Compound	Space group	System	Method	Result	experimental value
Cs₂H₆Pd	Fm-3m	-	HSE06	calculated smallest direct gap 4.390 eV	-
AgAlSe2	P42/m	-	r²SCAN	calculated smallest direct gap 3.118 eV	AgAlSe2 (I-42d): band gap = 2.55 eV
NaSnAs	P3m1	-	HSE06	calculated smallest direct gap 1.244 eV; mh* (harmonic average over directions) 0.397 mₑ; G_VRH 15.87 GPa; modulus of elasticity (Hill average) 40.31 GPa; elastic stiffness c11 74.56 GPa; elastic stiffness c12 20.23 GPa	NaSnAs (P63mc): smallest direct gap = 0.76 eV (powder, diffuse reflectance)
CaS₄Sr₃	P4/mmm	-	DD-RSH-CAM	calculated smallest direct gap 4.232 eV	-
Hf₄S₅Se₃	Pm	-	rVV10	calculated smallest direct gap 0.752 eV	-
BaMgO₈S₂	P-3m1	-	PBEsol+D3(BJ)	calculated smallest direct gap 5.799 eV	-
Li2InI3	P-4m2	at 4 GPa	HSE06	calculated smallest direct gap 3.561 eV	-
BiTeCl	P63mc	-	PBE0@PBE	calculated smallest direct gap 2.387 eV	band gap = 0.7 eV (polar hexagonal layered, optical spectroscopy)